Compound & Symmetry & System & Functional & Remark & Result & experiment \\
\hline
Ca$_2$Co$_3$Ag & R-3m & - & MACE-MPA-0 (machine-learned potential) & - & shear modulus (Hill average) 33.56 GPa; Young's modulus (Hill average) 87.49 GPa; elastic constant C11 128.4 GPa; elastic constant C12 65.03 GPa; elastic constant C13 41.93 GPa; elastic constant C33 117.7 GPa & - \\
chalcopyrite magnesium germanium phosphide & - & - & r2SCAN & - & shear modulus (Hill average) 35.73 GPa; Young's modulus (Hill average) 92.04 GPa; elastic constant C11 113.8 GPa; elastic constant C12 51.47 GPa; elastic constant C13 59.01 GPa; elastic constant C33 88.02 GPa & - \\
CsK$_2$LaI$_6$ & R3 & - & LDA & - & shear modulus (Hill average) 2.57 GPa; Young's modulus (Hill average) 7.12 GPa; elastic constant C11 13.71 GPa; elastic constant C12 9.87 GPa; elastic constant C13 8.37 GPa; elastic constant C33 13.57 GPa & - \\
Fr$_2$NaAlF$_6$ & Fm-3m & - & PBEsol & - & shear modulus (Hill average) 13.75 GPa; Young's modulus (Hill average) 37.12 GPa; elastic constant C11 48.31 GPa; elastic constant C12 37.53 GPa; elastic constant C44 25.25 GPa & - \\
TiTaMnNi & F-43m & - & MACE-MPA-0 (machine-learned potential) & - & shear modulus (Hill average) 54.90 GPa; Young's modulus (Hill average) 149.4 GPa; elastic constant C11 249.2 GPa; elastic constant C12 144.1 GPa; elastic constant C44 56.52 GPa; Poisson's ratio (Hill average) 0.361 & - \\
La$_3$ZnN & P4/mmm & - & PET-OMat-S (machine-learned potential) & - & shear modulus (Hill average) 30.16 GPa; Young's modulus (Hill average) 76.12 GPa; elastic constant C11 86.86 GPa; elastic constant C12 42.26 GPa; elastic constant C13 29.23 GPa; elastic constant C33 104.2 GPa & - \\
CaF2 & Fm-3m & started as Immm & PBEsol & - & shear modulus (Hill average) 42.20 GPa; Young's modulus (Hill average) 108.9 GPa; elastic constant C11 166.6 GPa; elastic constant C12 46.89 GPa; elastic constant C44 33.29 GPa & shear modulus 41.8 GPa (fluorite, isotropic polycrystalline average), Young's modulus 110.7 GPa (273.1 K, Hill average of single-crystal constants), C11 165 GPa (single crystal, 220 K), C12 43.98 GPa (single crystal, 298 K), C44 33.83 GPa (single crystal, 300 K) \\
Mg2ZnSn3O6 & Fmm2 & - & PBEsol & - & shear modulus (Hill average) 18.98 GPa; Young's modulus (Hill average) 52.49 GPa; highest zone-centre vibration of the computed cell 600.5 cm⁻¹; energy of mixing from MgSnO2 and ZnSnO2 in the I4mm structure 7.225 meV/atom; Poisson's ratio (Hill average) 0.383; longitudinal speed of sound in a polycrystal 4.594 km/s & - \\
La$_2$Pt$_2$Al & Immm & - & MACE-MPA-0 (machine-learned potential) & - & shear modulus (Hill average) 26.56 GPa; Young's modulus (Hill average) 72.50 GPa; Poisson's ratio (Hill average) 0.365; longitudinal speed of sound in a polycrystal 3.554 km/s; transverse speed of sound in a polycrystal 1.640 km/s; elastic Debye temperature 192.4 K & - \\
Hg$_2$Ge$_2$P$_3$Bi & C2 & - & r2SCAN & - & shear modulus (Hill average) 27.11 GPa; Young's modulus (Hill average) 70.76 GPa; Poisson's ratio (Hill average) 0.305; longitudinal speed of sound in a polycrystal 3.711 km/s; transverse speed of sound in a polycrystal 1.965 km/s; elastic Debye temperature 223.4 K & - \\
Pb3SiGe8 & P1 & - & PET-OMat-S (machine-learned potential) & - & shear modulus (Hill average) 26.46 GPa; Young's modulus (Hill average) 66.88 GPa; highest zone-centre vibration of the computed cell 330.6 cm⁻¹; energy of mixing from PbGe2 and SiGe2 in the Imm2 structure 20.76 meV/atom; Poisson's ratio (Hill average) 0.264; longitudinal speed of sound in a polycrystal 3.679 km/s & - \\
VCo$_3$Se$_4$ & P-43m & - & PET-OMat-S (machine-learned potential) & - & shear modulus (Hill average) 5.57 GPa; Young's modulus (Hill average) 15.81 GPa; elastic constant C11 50.27 GPa; elastic constant C12 23.65 GPa; elastic constant C44 2.82 GPa; Poisson's ratio (Hill average) 0.419 & - \\
HfNbSi & Ima2 & - & PET-OMat-S (machine-learned potential) & - & shear modulus (Hill average) 92.52 GPa; Young's modulus (Hill average) 232.1 GPa; Poisson's ratio (Hill average) 0.255; longitudinal speed of sound in a polycrystal 5.444 km/s; transverse speed of sound in a polycrystal 3.124 km/s; elastic Debye temperature 398.0 K & - \\
TiNbAlC & P6$_3$mc & - & PET-OMAD-S (machine-learned potential) & - & shear modulus (Hill average) 107.9 GPa; Young's modulus (Hill average) 260.2 GPa; energy relative to the P-6m2 structure -3.30 meV/atom; Poisson's ratio (Hill average) 0.206; longitudinal speed of sound in a polycrystal 7.370 km/s; transverse speed of sound in a polycrystal 4.486 km/s & - \\
TaSi$_4$C$_5$ & P3m1 & - & GFN1-xTB (tight binding) & doubtful: the cell is unstable against strain in DFT & shear modulus (Hill average) 97.39 GPa; Young's modulus (Hill average) 248.4 GPa; elastic constant C11 341.6 GPa; elastic constant C12 120.0 GPa; elastic constant C13 88.49 GPa; elastic constant C33 381.5 GPa & - \\
Cd$_4$SnSe$_5$ & I4/mmm & - & MACE-MPA-0 (machine-learned potential) & - & shear modulus (Hill average) 23.72 GPa; Young's modulus (Hill average) 61.97 GPa; elastic constant C11 83.99 GPa; elastic constant C12 41.01 GPa; elastic constant C13 35.34 GPa; elastic constant C33 88.07 GPa & - \\